Relaxed structures from a DFT study of Pb on C's site in Si2CN4 (Aea2)

They can include metastable forms and reference structures, such as a clean host or a free molecule. Learned potentials proposed many of the starting structures, and made any amorphous part.

A periodic cell (C23N96PbSi48), relaxed in r2SCAN with forces of up to 0.10 eV/Å left:
168
Lattice="0 -13.9259 0 0 0 -14.5487 10.9346 -6.963 -7.2743" pbc="T T T"
N 10.248 -17.339 -21.08
Pb 10.923 -6.957 -19.6
Si 10.447 -16.799 -19.451
Si 7.646 -17.989 -19.407
Si 8.718 -9.731 -19.403
N 10.843 -15.139 -19.295
C 10.931 -13.928 -19.316
N 8.337 -8.098 -19.055
C 8.058 -6.919 -19.126
N 7.905 -5.728 -19.139
N 8.925 -17.104 -18.659
N 7.52 -10.721 -18.655
N 10.234 -10.083 -18.629
Si 8.758 -16.737 -16.983
Si 7.644 -11.102 -16.977
Si 4.9 -9.778 -16.955
Si 6.008 -4.133 -16.981
Si 10.377 -9.785 -16.934
C 8.208 -13.919 -16.762
N 5.66 -5.772 -16.765
N 8.409 -15.107 -16.735
N 8.01 -12.731 -16.734
N 5.267 -8.151 -16.672
C 5.459 -6.962 -16.744
N 10.742 -8.161 -16.565
N 7.528 -17.694 -16.232
N 10.265 -17.103 -16.219
N 6.128 -10.75 -16.225
N 3.379 -10.155 -16.22
N 8.859 -10.149 -16.211
N 4.773 -3.208 -16.219
Si 7.694 -18.07 -14.556
Si 0.444 -11.528 -14.596
Si 5.959 -11.127 -14.551
Si 4.94 -16.787 -14.545
Si 10.422 -16.751 -14.539
Si 3.166 -9.853 -14.536
Si 8.696 -9.793 -14.534
Si 2.142 -4.152 -14.54
N 0.241 -0.763 -14.419
N 5.291 -15.154 -14.269
N 10.783 -15.126 -14.281
C 5.445 -13.958 -14.318
C 10.933 -13.931 -14.307
N 5.598 -12.762 -14.303
N 8.315 -8.168 -14.276
C 2.557 -7.022 -14.274
C 8.201 -6.969 -14.323
N 2.346 -5.827 -14.252
N 8.089 -5.769 -14.318
N 2.753 -8.219 -14.237
N 6.179 -17.733 -13.801
N 8.909 -17.109 -13.793
N 2.002 -10.953 -13.826
N 7.473 -10.758 -13.793
N 4.722 -10.174 -13.805
N 10.217 -10.155 -13.796
N 0.683 -3.55 -13.806
N 3.44 -3.273 -13.797
Si 0.484 -4.093 -12.178
Si 8.76 -16.744 -12.113
Si 2.209 -11.168 -12.134
Si 7.66 -11.111 -12.116
Si 4.924 -9.817 -12.134
Si 10.385 -9.786 -12.119
Si 6.036 -4.184 -12.126
Si 3.286 -2.912 -12.13
N 0.084 -5.753 -12.024
N 3.036 -15.173 -11.853
C 2.862 -13.985 -11.857
C 8.226 -13.924 -11.889
N 8.055 -12.732 -11.871
N 5.282 -8.193 -11.86
N 10.754 -8.159 -11.882
C 5.498 -7.008 -11.903
C 10.933 -6.967 -11.904
N 5.716 -5.823 -11.889
N 8.399 -15.116 -11.85
N 2.561 -12.81 -11.799
N 7.53 -17.698 -11.369
N 10.273 -17.102 -11.363
N 0.697 -10.811 -11.355
N 6.144 -10.776 -11.367
N 3.413 -10.191 -11.381
N 8.87 -10.129 -11.371
N 2.006 -3.796 -11.383
N 4.782 -3.272 -11.366
Si 7.684 -18.035 -9.687
Si 4.924 -16.768 -9.707
Si 10.449 -16.767 -9.671
Si 0.554 -11.113 -9.661
Si 6.034 -11.121 -9.681
Si 3.288 -9.802 -9.705
Si 8.739 -9.729 -9.698
Si 2.173 -4.164 -9.706
N 5.269 -15.127 -9.49
C 5.474 -13.938 -9.47
N 2.917 -8.172 -9.474
C 2.721 -6.984 -9.493
C 8.185 -6.922 -9.452
N 2.522 -5.795 -9.457
N 10.907 -15.139 -9.417
C 10.933 -13.926 -9.44
N 5.67 -12.75 -9.399
N 8.292 -8.123 -9.441
N 8.05 -5.727 -9.415
N 0.193 -12.739 -9.298
C 0 -0.006 -9.29
N 8.897 -17.051 -8.954
N 4.803 -10.151 -8.951
N 10.277 -9.988 -8.954
N 3.404 -3.207 -8.958
N 6.159 -17.689 -8.944
N 2.072 -10.751 -8.937
N 7.554 -10.74 -8.945
N 0.665 -3.797 -8.945
Si 8.789 -16.74 -7.268
Si 2.236 -11.107 -7.26
Si 7.769 -11.039 -7.261
Si 4.972 -9.772 -7.277
Si 10.487 -9.359 -7.317
Si 0.511 -4.149 -7.264
Si 5.994 -4.11 -7.271
Si 3.237 -2.83 -7.282
N 10.695 -20.125 -7.151
N 2.84 -15.131 -7.045
N 8.584 -15.065 -6.978
C 2.731 -13.93 -7.049
C 8.376 -13.869 -6.999
N 2.62 -12.731 -7.002
N 8.185 -12.672 -6.961
N 5.327 -8.135 -7.032
C 5.487 -6.939 -7.045
N 0.149 -5.774 -7.002
N 5.647 -5.744 -6.995
N 7.493 -17.621 -6.524
N 0.715 -10.746 -6.521
N 6.212 -10.721 -6.53
N 3.458 -10.141 -6.519
N 8.929 -9.937 -6.548
N 2.023 -3.79 -6.516
N 4.752 -3.166 -6.528
Si 4.898 -16.718 -4.853
Si 6.008 -11.084 -4.861
Si 0.546 -11.112 -4.844
Si 3.273 -9.787 -4.842
Si 2.171 -4.155 -4.836
N 5.223 -15.08 -4.611
C 5.433 -13.894 -4.631
N 0.176 -12.739 -4.604
N 5.638 -12.707 -4.595
N 2.88 -8.166 -4.595
C 2.705 -6.974 -4.612
N 2.529 -5.783 -4.572
N 6.15 -17.633 -4.094
N 2.062 -10.769 -4.098
N 4.79 -10.124 -4.093
N 0.659 -3.793 -4.087
N 3.404 -3.201 -4.095
Si 2.192 -11.166 -2.424
Si 0.481 -4.123 -2.394
Si 3.249 -2.861 -2.413
C 2.747 -13.972 -2.178
N 2.633 -12.772 -2.16
N 2.89 -15.166 -2.148
N 0.024 -5.75 -2.133
N 0.654 -10.9 -1.683
N 2.033 -3.839 -1.677

A periodic cell (C11N48PbSi24), relaxed in r2SCAN with forces of up to 0.21 eV/Å left:
84
Lattice="10.9346 0 0 5.4673 -6.963 -7.2743 5.4673 6.963 -7.2743" pbc="T T T"
Pb 12.716 -0.173 -14.343
C 16.381 0.054 -14.306
N 19.473 -1.157 -11.976
C 19.16 0.004 -11.944
N 18.829 1.158 -11.839
C 13.729 0.037 -11.662
N 13.563 1.233 -11.695
N 13.875 -1.164 -11.63
Si 8.706 4.182 -9.77
Si 7.666 -4.073 -9.73
Si 13.118 -4.134 -9.675
Si 10.379 -2.8 -9.7
Si 15.885 -2.835 -9.67
Si 11.396 2.843 -9.707
Si 16.922 2.82 -9.712
Si 14.132 4.158 -9.706
N 10.775 -1.164 -9.531
C 10.866 0.036 -9.499
N 16.259 -1.192 -9.43
C 16.432 -0.001 -9.435
N 10.954 1.239 -9.406
N 16.606 1.197 -9.375
N 17.1 -3.808 -8.958
N 12.919 3.171 -8.964
N 7.488 3.264 -8.952
N 15.655 3.753 -8.983
N 10.2 3.864 -8.955
N 11.601 -3.748 -8.941
N 14.352 -3.188 -8.949
N 8.865 -3.117 -8.938
Si 5.939 -4.336 -7.275
Si 11.418 -4.091 -7.268
Si 14.203 -2.854 -7.27
Si 8.674 -2.796 -7.257
Si 13.043 2.77 -7.299
Si 7.727 2.875 -7.297
Si 15.739 4.053 -7.326
Si 10.39 4.21 -7.273
N 5.558 -5.919 -7.035
N 10.967 -5.706 -7.002
N 8.286 -1.152 -7
N 13.827 -1.221 -7.002
C 8.164 0.044 -7.044
C 13.606 -0.04 -7.049
N 13.386 1.148 -7.037
N 8.034 1.25 -7.028
N 10.845 5.811 -7.001
N 15.718 -3.193 -6.556
N 14.282 3.718 -6.55
N 7.504 -3.819 -6.518
N 12.949 -3.798 -6.534
N 10.221 -3.094 -6.522
N 11.554 3.176 -6.539
N 6.195 3.273 -6.492
N 8.87 3.884 -6.496
N 5.941 4.927 -6.483
Si 13.098 -4.171 -4.867
Si 4.92 -2.857 -4.896
Si 14.213 4.153 -4.878
Si 7.649 -4.129 -4.841
Si 10.374 -2.77 -4.839
N 5.664 1.158 -4.792
Si 5.996 2.8 -4.8
Si 11.445 2.856 -4.849
Si 8.722 4.183 -4.791
C 5.461 -0.031 -4.71
N 5.256 -1.211 -4.598
C 10.943 0.033 -4.579
N 11.145 1.22 -4.563
N 10.752 -1.156 -4.531
N 6.134 -3.78 -4.098
N 11.589 -3.767 -4.106
N 3.415 -3.243 -4.132
N 8.844 -3.113 -4.107
N 7.5 3.191 -4.08
N 12.942 3.289 -4.12
N 4.735 3.689 -4.07
N 10.232 3.797 -4.083
N 2.817 -1.139 -2.475
C 2.796 0.07 -2.509
N 2.742 1.269 -2.398
N 7.938 1.18 -2.188
C 8.165 0 -2.142
N 8.365 -1.189 -2.05

A periodic cell (C11N48PbSi24), relaxed in r2SCAN with forces of up to 0.22 eV/Å left:
84
Lattice="10.9346 0 0 5.4673 -6.963 -7.2743 5.4673 6.963 -7.2743" pbc="T T T"
C 16.384 0.029 -14.324
Pb 11.012 -0.071 -13.657
N 19.663 -1.1 -12.098
C 19.167 0.009 -11.97
C 13.69 0.035 -11.855
N 13.384 1.206 -11.887
N 13.927 -1.148 -11.807
N 18.764 1.129 -11.85
Si 16.941 2.736 -9.755
Si 13.152 -4.16 -9.697
Si 7.664 -4.13 -9.686
Si 15.875 -2.878 -9.701
Si 10.415 -2.818 -9.719
Si 11.415 2.876 -9.733
Si 8.676 4.134 -9.713
Si 14.193 4.104 -9.714
C 10.903 0.028 -9.555
N 11.038 1.227 -9.569
N 16.321 -1.278 -9.466
N 10.764 -1.172 -9.517
C 16.499 -0.091 -9.529
N 16.704 1.09 -9.544
N 11.633 -3.772 -8.957
N 8.896 -3.162 -8.958
N 14.358 -3.18 -8.953
N 7.484 3.148 -8.954
N 12.921 3.207 -8.964
N 15.633 3.518 -8.986
N 17.072 -3.84 -8.913
N 10.193 3.804 -8.947
N 5.717 5.393 -7.586
Si 11.474 -4.123 -7.283
Si 8.735 -2.805 -7.283
Si 14.152 -2.722 -7.304
Si 7.691 2.777 -7.28
Si 13.104 2.838 -7.296
Si 15.921 3.908 -7.335
Si 10.366 4.175 -7.278
Si 5.9 -3.968 -7.187
N 13.467 -1.183 -7.188
C 8.303 0.008 -7.067
C 13.487 0.02 -7.131
N 8.299 1.214 -7.075
N 11.071 -5.74 -7.012
N 8.326 -1.195 -7
N 13.475 1.22 -7.027
N 10.759 5.797 -7.02
N 15.723 -2.731 -6.58
N 14.379 3.732 -6.551
N 7.497 -3.755 -6.543
N 13.003 -3.786 -6.545
N 10.255 -3.15 -6.541
N 6.141 2.896 -6.516
N 11.601 3.215 -6.534
N 8.846 3.833 -6.526
N 4.983 -5.154 -6.394
Si 13.112 -4.162 -4.881
Si 7.623 -4.091 -4.866
Si 10.389 -2.798 -4.862
Si 11.493 2.838 -4.861
Si 14.257 4.139 -4.89
Si 4.868 -2.727 -4.847
Si 6.038 2.741 -4.817
Si 8.744 4.16 -4.842
N 10.726 -1.165 -4.592
C 10.983 0.013 -4.617
N 11.249 1.19 -4.587
C 5.414 0.013 -4.382
N 5.043 -1.128 -4.34
N 5.777 1.16 -4.326
N 11.608 -3.772 -4.131
N 6.145 -3.641 -4.106
N 3.398 -3.249 -4.105
N 8.874 -3.177 -4.124
N 7.531 3.207 -4.093
N 12.98 3.296 -4.086
N 4.809 3.742 -4.119
N 10.243 3.74 -4.105
C 2.706 -0.002 -2.259
N 2.806 -1.201 -2.241
N 8.459 -1.209 -2.157
C 8.261 -0.019 -2.194
N 2.613 1.204 -2.224
N 8.072 1.175 -2.169

A periodic cell (C23N96PbSi48, charge +2, atomic moments summing to 1.3 μB), relaxed in r2SCAN with forces of up to 0.10 eV/Å left:
168
Lattice="0 -13.9259 0 0 0 -14.5487 10.9346 -6.963 -7.2743" pbc="T T T"
N 10.754 -8.097 -21.558
N 10.34 -18.827 -21.266
N 10.191 -17.213 -21.024
Pb 10.712 -20.403 -19.705
Si 7.627 -18.073 -19.388
Si 8.695 -9.835 -19.384
Si 10.384 -16.721 -19.326
N 10.771 -15.103 -19.252
C 10.925 -13.901 -19.227
N 8.208 -8.21 -19.139
C 8.005 -7.022 -19.145
N 7.99 -5.808 -19.124
N 10.245 -10.09 -18.653
N 8.886 -17.16 -18.628
N 7.522 -10.828 -18.647
Si 7.678 -11.151 -16.961
Si 4.985 -9.778 -16.998
Si 10.405 -9.801 -16.95
Si 5.976 -4.146 -16.957
Si 8.717 -16.776 -16.947
N 8.352 -15.153 -16.734
C 8.207 -13.957 -16.725
N 8.068 -12.762 -16.664
N 5.385 -8.164 -16.718
C 5.479 -6.963 -16.732
N 5.581 -5.762 -16.688
N 10.794 -8.172 -16.641
N 7.505 -17.745 -16.22
N 10.252 -17.11 -16.225
N 6.166 -10.776 -16.231
N 8.888 -10.153 -16.23
N 3.465 -10.107 -16.249
N 4.777 -3.151 -16.221
Si 0.641 -10.933 -14.653
Si 6.015 -11.118 -14.552
Si 3.347 -9.708 -14.585
Si 2.218 -4.1 -14.557
Si 7.665 -18.097 -14.542
Si 10.407 -16.753 -14.54
Si 4.954 -16.732 -14.544
Si 8.735 -9.795 -14.548
N 5.345 -15.119 -14.264
N 10.78 -15.135 -14.277
C 5.476 -13.921 -14.295
C 10.932 -13.94 -14.308
N 5.591 -12.722 -14.254
N 8.349 -8.178 -14.284
N 2.951 -8.098 -14.311
C 8.194 -6.983 -14.304
C 2.756 -6.909 -14.318
N 8.043 -5.788 -14.269
N 2.547 -5.724 -14.259
N 6.149 -17.73 -13.798
N 8.885 -17.117 -13.812
N 7.531 -10.78 -13.806
N 2.09 -10.66 -13.833
N 4.82 -10.114 -13.809
N 10.257 -10.141 -13.809
N 0.7 -3.72 -13.792
N 3.428 -3.142 -13.794
Si 2.208 -11.069 -12.162
Si 8.728 -16.754 -12.139
N 2.325 -12.785 -12.083
Si 7.69 -11.13 -12.13
Si 4.965 -9.799 -12.125
Si 10.408 -9.774 -12.133
Si 6.012 -4.175 -12.124
Si 0.537 -4.106 -12.12
Si 3.308 -2.833 -12.114
C 2.76 -13.925 -11.961
N 8.343 -15.14 -11.853
C 8.21 -13.942 -11.885
N 10.771 -8.15 -11.858
C 5.463 -6.988 -11.864
N 5.642 -5.798 -11.857
N 0.146 -5.746 -11.903
N 3.033 -15.081 -11.825
N 8.075 -12.745 -11.85
N 5.274 -8.178 -11.806
N 7.527 -17.737 -11.381
N 10.258 -17.086 -11.401
N 6.17 -10.777 -11.385
N 0.688 -10.748 -11.373
N 3.449 -10.218 -11.375
N 8.891 -10.137 -11.384
N 2.04 -3.735 -11.371
N 4.797 -3.21 -11.364
Si 7.682 -18.097 -9.709
Si 4.951 -16.772 -9.688
Si 10.386 -16.69 -9.745
Si 0.546 -11.102 -9.672
Si 6.009 -11.14 -9.711
Si 3.283 -9.806 -9.701
Si 8.718 -9.783 -9.714
Si 2.211 -4.158 -9.702
C 5.482 -13.957 -9.46
N 0.144 -12.741 -9.483
N 2.879 -8.185 -9.493
C 2.734 -6.987 -9.523
N 2.579 -5.792 -9.512
N 5.335 -15.152 -9.416
N 10.721 -15.074 -9.426
C 10.909 -13.883 -9.449
N 5.623 -12.76 -9.445
N 8.343 -8.174 -9.386
C 8.211 -6.976 -9.447
N 8.08 -5.781 -9.434
C 0.009 -0.015 -9.395
N 8.892 -17.097 -8.964
N 2.063 -10.775 -8.952
N 7.526 -10.782 -8.96
N 4.794 -10.165 -8.962
N 10.246 -10.119 -8.959
N 0.69 -3.812 -8.956
N 3.429 -3.201 -8.95
N 6.168 -17.746 -8.948
Si 8.663 -16.755 -7.308
Si 2.216 -11.125 -7.266
Si 7.661 -11.135 -7.288
Si 4.952 -9.809 -7.286
Si 10.373 -9.818 -7.289
Si 0.533 -4.164 -7.271
Si 5.982 -4.179 -7.278
Si 3.264 -2.836 -7.276
N 2.899 -15.137 -7.013
N 8.49 -15.128 -6.96
C 2.744 -13.943 -7.04
C 8.271 -13.939 -7.019
N 8.078 -12.753 -7.007
N 2.584 -12.748 -7.014
N 5.346 -8.191 -7.018
C 5.491 -6.996 -7.038
N 0.15 -5.782 -7.007
N 5.653 -5.803 -6.987
N 7.49 -17.711 -6.512
N 0.693 -10.769 -6.535
N 6.159 -10.791 -6.533
N 8.878 -10.155 -6.518
N 3.435 -10.146 -6.543
N 2.047 -3.804 -6.529
N 4.775 -3.208 -6.528
Si 4.925 -16.759 -4.857
Si 0.546 -11.113 -4.854
Si 5.994 -11.149 -4.856
Si 3.292 -9.774 -4.871
Si 2.204 -4.15 -4.85
N 5.327 -15.146 -4.598
C 0.003 -13.92 -4.601
C 5.455 -13.95 -4.617
N 5.586 -12.753 -4.573
N 0.168 -12.726 -4.553
N 2.91 -8.158 -4.588
C 2.742 -6.964 -4.61
N 2.574 -5.771 -4.566
N 6.136 -17.728 -4.089
N 2.083 -10.764 -4.133
N 4.809 -10.137 -4.12
N 0.688 -3.782 -4.106
N 3.415 -3.17 -4.103
Si 2.256 -11.075 -2.461
Si 0.544 -4.121 -2.434
Si 3.269 -2.785 -2.435
N 2.896 -15.077 -2.191
C 2.716 -13.887 -2.164
N 2.52 -12.696 -2.059
N 0.158 -5.731 -2.118
N 0.738 -10.636 -1.742
N 2.047 -3.741 -1.675

A periodic cell (C23N96PbSi48, charge -2), relaxed in r2SCAN with forces of up to 0.12 eV/Å left:
168
Lattice="0 -13.9259 0 0 0 -14.5487 10.9346 -6.963 -7.2743" pbc="T T T"
N 10.254 -17.277 -21.096
N 9.722 -8.807 -20.878
Si 8.886 -9.73 -19.612
Si 10.396 -16.83 -19.456
Si 7.624 -18.139 -19.326
N 10.751 -15.193 -19.239
N 8.36 -8.179 -18.755
C 8.106 -7.008 -18.833
N 7.85 -5.805 -18.849
N 8.882 -17.146 -18.663
N 7.528 -10.618 -18.7
N 10.258 -10.3 -18.615
Si 7.697 -10.996 -17.053
Si 8.734 -16.692 -17.01
Si 10.426 -9.815 -17.005
Si 4.94 -9.701 -17.009
Si 5.964 -4.056 -16.948
N 8.409 -15.044 -16.799
C 8.225 -13.846 -16.825
N 8.041 -12.655 -16.79
N 10.869 -8.184 -16.776
N 5.261 -8.057 -16.754
C 5.423 -6.864 -16.723
N 5.57 -5.669 -16.627
N 6.183 -10.637 -16.26
N 3.436 -10.087 -16.25
N 7.49 -17.609 -16.223
N 10.237 -17.089 -16.24
N 8.921 -10.105 -16.213
N 4.752 -3.071 -16.21
Si 7.651 -18.004 -14.562
Si 10.396 -16.723 -14.568
Si 0.593 -11.36 -14.563
Si 6.012 -11.02 -14.596
Si 3.248 -9.754 -14.568
Si 8.758 -9.732 -14.556
Si 4.907 -16.654 -14.532
Si 2.228 -4.134 -14.539
N 5.643 -12.654 -14.369
N 10.771 -15.092 -14.315
C 5.456 -13.842 -14.332
N 0.475 -12.978 -14.35
N 2.879 -8.127 -14.298
N 8.403 -8.095 -14.281
C 2.824 -6.924 -14.348
C 8.201 -6.906 -14.331
N 2.791 -5.719 -14.342
N 7.996 -5.717 -14.319
N 5.281 -15.033 -14.237
N 6.142 -17.626 -13.812
N 8.889 -17.074 -13.798
N 2.07 -10.721 -13.808
N 7.52 -10.684 -13.818
N 4.789 -10.073 -13.831
N 10.256 -10.105 -13.771
N 0.719 -3.925 -13.783
N 3.405 -3.112 -13.776
Si 2.202 -11.109 -12.155
Si 7.645 -11.089 -12.155
Si 4.916 -9.736 -12.151
Si 8.733 -16.736 -12.115
Si 10.384 -9.779 -12.082
Si 0.57 -4.239 -12.092
Si 5.978 -4.093 -12.149
Si 3.251 -2.786 -12.092
C 2.744 -13.905 -11.854
C 8.159 -13.924 -11.915
N 7.94 -12.74 -11.938
N 5.273 -8.106 -11.857
C 0.083 -7.057 -11.902
C 10.923 -6.957 -11.865
C 5.421 -6.912 -11.931
N 5.567 -5.716 -11.948
N 2.884 -15.102 -11.779
N 8.369 -15.11 -11.841
N 2.643 -12.707 -11.824
N 10.704 -8.142 -11.784
N 0.375 -5.893 -11.771
N 7.493 -17.694 -11.389
N 10.239 -17.122 -11.369
N 0.69 -10.776 -11.376
N 6.143 -10.695 -11.411
N 3.409 -10.109 -11.396
N 4.785 -3.137 -11.358
N 8.884 -10.209 -11.35
N 2.083 -3.806 -11.348
Si 5.939 -11.146 -9.764
Si 7.637 -18.166 -9.739
Si 10.402 -16.825 -9.668
Si 4.958 -16.747 -9.675
N 5.376 -12.746 -9.704
Si 0.515 -11.123 -9.71
Si 8.681 -9.926 -9.653
Si 3.249 -9.783 -9.719
N 7.852 -5.923 -9.717
Si 2.223 -4.145 -9.672
C 8.035 -7.114 -9.621
C 5.382 -13.94 -9.545
N 8.215 -8.297 -9.459
C 0.032 -0.021 -9.488
N 10.629 -15.16 -9.397
N 5.371 -15.135 -9.352
C 10.9 -13.984 -9.448
N 0.141 -12.744 -9.397
N 2.868 -8.16 -9.428
C 2.748 -6.96 -9.436
N 2.633 -5.762 -9.374
N 7.461 -10.948 -8.969
N 2.033 -10.751 -8.963
N 4.77 -10.145 -8.977
N 6.154 -17.759 -8.936
N 8.897 -17.311 -8.943
N 10.199 -10.247 -8.899
N 0.712 -3.792 -8.917
N 3.438 -3.165 -8.929
Si 8.746 -16.939 -7.261
N 7.252 -13.194 -7.349
Si 7.524 -11.502 -7.299
Si 2.192 -11.086 -7.286
Si 4.944 -9.809 -7.299
Si 3.273 -2.796 -7.259
C 7.824 -14.249 -7.194
Si 10.175 -10.193 -7.152
Si 5.969 -4.183 -7.249
Si 0.539 -4.116 -7.244
N 8.362 -15.312 -7.008
N 2.891 -15.096 -7.013
C 2.732 -13.901 -7.031
N 2.569 -12.708 -6.988
N 5.343 -8.186 -7.021
C 5.415 -6.984 -7.045
C 0.001 -6.935 -7.022
N 5.465 -5.778 -7.013
Pb 9.431 -6.702 -6.921
N 0.166 -5.742 -6.939
N 6.109 -10.809 -6.551
N 3.406 -10.104 -6.562
N 7.491 -17.858 -6.482
N 0.676 -10.725 -6.539
N 2.056 -3.756 -6.497
N 4.791 -3.147 -6.51
N 8.893 -11.105 -6.435
Si 0.539 -11.091 -4.859
Si 3.264 -9.735 -4.888
Si 4.925 -16.669 -4.837
Si 6.035 -11.03 -4.846
Si 2.205 -4.097 -4.817
N 2.87 -8.104 -4.662
N 5.275 -15.037 -4.617
C 5.465 -13.843 -4.587
N 0.202 -12.734 -4.621
C 2.745 -6.907 -4.624
N 5.65 -12.658 -4.494
N 2.62 -5.71 -4.531
N 6.122 -17.636 -4.072
N 2.049 -10.692 -4.133
N 4.778 -10.059 -4.137
N 0.682 -3.772 -4.068
N 3.402 -3.097 -4.085
Si 2.229 -11.067 -2.456
Si 0.526 -4.18 -2.393
Si 3.222 -2.752 -2.403
N 2.721 -12.676 -2.308
C 2.747 -13.874 -2.213
N 0.23 -5.841 -2.18
N 2.808 -15.076 -2.102
N 0.732 -10.764 -1.691
N 2.041 -3.775 -1.669

A periodic cell (C23N96PbSi48, charge -2), relaxed in r2SCAN:
168
Lattice="0 -13.9259 0 0 0 -14.5487 10.9346 -6.963 -7.2743" pbc="T T T"
Pb 10.273 -20.344 -21.312
N 10.205 -16.902 -21.086
Si 7.614 -18.081 -19.375
Si 10.333 -16.66 -19.382
Si 8.761 -9.762 -19.448
N 8.392 -8.138 -19.107
C 8.107 -6.968 -19.075
N 10.492 -15.017 -19.014
C 10.851 -13.868 -19.05
N 7.841 -5.793 -18.993
N 7.526 -10.723 -18.697
N 10.253 -10.143 -18.677
N 8.829 -17.123 -18.639
Si 4.998 -9.746 -17.059
Si 8.686 -16.755 -16.966
Si 7.694 -11.101 -17.026
Si 10.429 -9.778 -17.011
N 5.569 -8.147 -17.003
Si 5.943 -4.133 -16.965
C 5.54 -6.95 -16.855
C 8.18 -13.934 -16.766
N 8.085 -12.731 -16.785
C 10.912 -6.948 -16.793
N 8.271 -15.134 -16.687
N 10.817 -8.153 -16.735
N 5.533 -5.753 -16.678
N 6.175 -10.747 -16.276
N 8.908 -10.137 -16.26
N 3.478 -9.975 -16.274
N 7.47 -17.727 -16.221
N 10.204 -17.106 -16.221
N 4.754 -3.138 -16.22
N 3.764 -7.757 -14.667
Si 7.631 -18.09 -14.55
Si 6.013 -11.1 -14.596
Si 8.749 -9.795 -14.583
Si 3.439 -9.432 -14.606
Si 10.373 -16.764 -14.55
Si 4.925 -16.717 -14.539
Si 0.762 -10.637 -14.46
C 3.202 -6.702 -14.485
Si 2.188 -4.048 -14.544
N 5.43 -15.127 -14.287
N 10.741 -15.134 -14.264
C 5.53 -13.927 -14.336
C 10.919 -13.942 -14.317
N 5.663 -12.73 -14.331
N 8.378 -8.171 -14.302
C 8.196 -6.98 -14.33
N 8.022 -5.788 -14.299
N 2.689 -5.637 -14.265
N 0.27 -1.259 -14.335
N 6.113 -17.749 -13.806
N 8.858 -17.127 -13.798
N 7.541 -10.775 -13.846
N 4.83 -10.134 -13.841
N 10.261 -10.147 -13.827
N 0.641 -3.911 -13.836
N 3.398 -3.054 -13.797
N 1.159 -12.081 -13.696
N 2.066 -9.795 -13.732
Si 2.011 -11.197 -12.389
Si 7.673 -11.124 -12.165
Si 0.549 -4.143 -12.156
Si 8.705 -16.773 -12.122
Si 4.885 -9.867 -12.143
Si 10.403 -9.787 -12.148
Si 5.97 -4.206 -12.131
Si 3.268 -2.731 -12.109
N 8.328 -15.147 -11.855
C 8.201 -13.949 -11.913
N 8.082 -12.75 -11.913
N 10.767 -8.152 -11.903
C 5.452 -7.038 -11.886
N 5.648 -5.843 -11.883
N 5.266 -8.226 -11.825
N 3.067 -15.048 -11.73
C 2.755 -13.87 -11.69
N 0.247 -5.749 -11.722
N 2.502 -12.704 -11.542
N 7.492 -17.747 -11.384
N 10.226 -17.116 -11.37
N 6.158 -10.802 -11.415
N 0.647 -10.608 -11.377
N 3.393 -10.284 -11.449
N 8.885 -10.15 -11.415
N 2.048 -3.731 -11.395
N 4.773 -3.231 -11.378
Si 0.5 -11.078 -9.757
Si 3.225 -9.873 -9.814
Si 7.659 -18.098 -9.707
Si 4.934 -16.786 -9.711
Si 10.376 -16.721 -9.695
Si 5.992 -11.15 -9.739
Si 8.737 -9.815 -9.728
Si 2.208 -4.18 -9.743
N 2.866 -8.213 -9.563
C 2.728 -7.016 -9.566
N 10.625 -15.067 -9.46
C 5.492 -13.978 -9.472
C 10.915 -13.896 -9.486
N 5.677 -12.788 -9.458
N 0.057 -12.707 -9.508
N 8.325 -8.189 -9.497
C 8.174 -6.996 -9.523
N 2.596 -5.811 -9.505
N 8.026 -5.8 -9.481
N 5.322 -15.17 -9.415
N 8.869 -17.132 -8.952
N 2.001 -10.76 -8.965
N 7.502 -10.765 -8.991
N 4.744 -10.205 -9.007
N 10.222 -10.172 -8.973
N 0.697 -3.802 -8.974
N 3.423 -3.227 -8.961
N 6.148 -17.752 -8.947
Si 8.682 -16.716 -7.283
Si 2.17 -11.118 -7.304
Si 7.705 -11.077 -7.308
Si 4.914 -9.816 -7.343
Si 10.489 -9.669 -7.291
Si 0.539 -4.158 -7.3
Si 5.989 -4.17 -7.27
Si 3.258 -2.84 -7.299
N 2.886 -15.134 -7.056
N 8.111 -15.12 -7.127
C 2.71 -13.941 -7.07
C 8.112 -13.912 -7.098
N 5.27 -8.177 -7.114
C 5.443 -6.986 -7.081
N 2.537 -12.748 -7.019
N 8.092 -12.706 -7.017
N 0.162 -5.786 -7.032
N 5.612 -5.794 -6.989
N 6.159 -10.748 -6.583
N 3.406 -10.163 -6.564
N 8.894 -10.078 -6.573
N 7.499 -17.736 -6.51
N 0.666 -10.76 -6.522
N 2.044 -3.798 -6.535
N 4.766 -3.194 -6.533
Si 4.908 -16.73 -4.862
Si 6.022 -11.101 -4.909
Si 3.272 -9.781 -4.891
Si 2.202 -4.129 -4.851
Si 0.536 -11.097 -4.834
C 5.491 -13.92 -4.665
N 2.954 -8.134 -4.656
N 5.299 -15.108 -4.637
C 0.017 -13.924 -4.616
N 0.203 -12.733 -4.55
N 5.689 -12.733 -4.638
C 2.781 -6.941 -4.649
N 2.618 -5.747 -4.588
N 4.785 -10.169 -4.163
N 6.1 -17.695 -4.091
N 2.042 -10.69 -4.098
N 0.683 -3.785 -4.118
N 3.393 -3.128 -4.108
Si 2.238 -10.99 -2.396
Si 0.536 -4.111 -2.425
Si 3.249 -2.73 -2.428
N 2.968 -15.007 -2.221
C 2.789 -13.813 -2.204
N 2.65 -12.615 -2.171
N 0.269 -5.765 -2.19
N 0.722 -10.612 -1.655
N 2.035 -3.692 -1.682
